Task: estimate the DFT-r2SCAN result for LaRhAuGe2 (P4/nmm).
Answer: average Bader volume of La 21.4 Å3, average Bader volume of Rh 20.3 Å3, average Bader volume of Au 22.5 Å3 and average Bader volume of Ge 17.3 Å3

Task: estimate the r2SCAN+rVV10 result for monoclinic Ba3Au2As4 (#12).
Answer: interband ε_2 at 3 eV 12 and interband ε_2 at 5 eV 6.4

Q: What does r2SCAN+U give for Co3OF5 (P-1)?
A: The hole effective mass along a direction 2° from [10−1] is 5.9 mₑ and the hole effective mass at 7° from the normal to the ac plane is 22 mₑ.

Q: What does DFT-HSE06 give for monoclinic Na2SnO3 (#15)?
A: The theoretical E_gap is 4.39 eV.
As measured, Na2SnO3 (C2/c) has a band gap of 4.2 eV (powder, diffuse reflectance at room temperature).

Q: What does DFT-r2SCAN give for tetragonal Sr2MgGa (#123)?
A: The bare Drude plasma energy is 4.32 eV, the minimum unscreened plasma energy over polarizations is 3.70 eV, the lowest volume plasmon energy E_p is 10.00 eV, the −ε_1/ε_2 at 633 nm is 0.69, the solar absorptance of an opaque sample is 33 % and the visible transmittance T_vis at a film thickness of 10 nm is 38 %.

Task: estimate the DFT-r2SCAN result for cubic Zn4GaAl (#216).
Answer: Re(ε) at 633 nm -53 and imaginary dielectric function ε_2(633 nm) 16

Q: What does DFT-HSE06 give for monoclinic Cs2SnTeS2 (#12)?
A: The theoretical E_gap is 2.52 eV.

Q: What does r2SCAN+U give for tetragonal BaLaTi2O5 (#123)?
A: The shear modulus G is 81.1 GPa, the E is 207 GPa, the Poisson ratio (ν) is 0.28, the crystal density is 6.13 g/cm^3, the inverse volume compressibility is 149 GPa and the universal anisotropic index is 0.21.

Task: estimate the r2SCAN+rVV10 result for monoclinic ScHfTe4 (#10).
Answer: bare Drude plasma energy 3.31 eV, minimum unscreened plasma energy over polarizations 2.63 eV, lowest volume plasmon energy E_p 1.19 eV, transparency window width above the plasmon energy 0.00 eV, solar absorptance of an opaque sample 60 % and visible transmittance T_vis at a film thickness of 10 nm 39 %

Task: estimate the r2SCAN+U result for monoclinic Lu3U2O10 (#12).
Answer: enthalpy of formation -3.71 eV per atom

Q: What does r2SCAN+U give for CsNpCl6 (R-3m)?
A: The average Bader volume of Cs is 39.4 Å3, the average Bader volume of Np is 17.0 Å3 and the average Bader volume of Cl is 35.0 Å3.

Task: estimate the r2SCAN+rVV10 result for monoclinic Na3La2SmS6 (#12) (remark: 4f levels left out).
Answer: E above hull 2 meV/atom and crystal density 3.89 g/cm^3

Task: estimate the DFT-HSE06 result for rhombohedral CuGePSe (#160).
Answer: theoretical E_gap 0.00 eV

Q: What does DFT-r2SCAN give for La2Ga2Si (C2/m)?
A: The Re(ε) at 633 nm is 0.92 and the imaginary dielectric function ε_2(633 nm) is 16.

Q: What does DFT-r2SCAN give for trigonal Ti4Al2CO (#164)?
A: The bulk modulus K is 155 GPa.

Q: What does DFT-r2SCAN give for LaRhPdAs2 (P4/nmm)?
A: The EFG tensor eigenvalue V_zz for La is 0.04 ×10²¹ V/m², the EFG tensor eigenvalue V_zz for Rh is -4.30 ×10²¹ V/m² and the η_Q(Rh) is 0.00.

Task: estimate the r2SCAN+U+rVV10 result for orthorhombic Rb2CuICl3 (#41).
Answer: antiferromagnetic-to-paramagnetic transition temperature 18 K, mean-field estimate of the ordering temperature 42 K, asymptotic Curie temperature 42 K and magnon bandwidth W 43 meV

Q: What does r2SCAN+U give for rhombohedral ZnMnF6 (#148)?
A: The Pugh's ratio B/G is 1.07, the v_l is 4.43 km s⁻¹, the v_t is 2.86 km s⁻¹, the average sound speed v_avg is 3.14 km s⁻¹, the T_D is 412 K and the theoretical minimum κ_L is 1.1 W m-1 K-1.

Q: What does r2SCAN+U give for triclinic CoMn2Fe3(PO4)6 (#1)?
A: The occupation n_3p per P atom is 1.0, the occupied P 3p band center relative to the valence band maximum is -5.28 eV, the occupation n_2p per O atom is 5.1 and the occupied O 2p band center relative to the valence band maximum is -3.10 eV.

Task: estimate the r2SCAN+U shifted to the HSE06 gap result for rhombohedral Ba4Mn3HfO12 (#166).
Answer: n(0) 2.19, electronic dielectric constant 4.81, n at 589 nm 2.27, Δn(λ → ∞) 0.096, birefringence value (Δn) at λ = 589 nm 0.115 and Abbe number 20

Task: estimate the r2SCAN+U+rVV10 shifted to the HSE06 gap result for triclinic FeTa2F12 (#2).
Answer: refractive index (589 nm, 34° from c) 1.58, refractive index at 589 nm in a direction 28° from the a axis 1.60 and index of refraction at 14° to the b-axis for a wavelength of 589 nm 1.61

Q: What does DFT-r2SCAN give for rhombohedral LaYPS (#160)?
A: The EFG tensor eigenvalue V_zz for La is -0.89 ×10²¹ V/m², the η_Q(La) is 0.00, the abs(C_Q) for La is 4.44 MHz, the highest zero-field quadrupole resonance frequency of the La nuclei is 0.951 MHz, the EFG tensor eigenvalue V_zz for Y is 0.79 ×10²¹ V/m² and the η_Q(Y) is 0.00.

Q: What does r2SCAN+rVV10 give for tetragonal RaHAt (#129)?
A: The average Ra Bader charge is 1.48 e, the average H Bader charge is -0.73 e and the average At Bader charge is -0.74 e.

Q: What does DFT-r2SCAN give for Cu3InS4 (I-42m)?
A: The C11 is 97.8 GPa, the C12 is 76.5 GPa, the C13 is 73.9 GPa, the C33 is 96.3 GPa, the C44 is 32.2 GPa and the C66 is 36.6 GPa.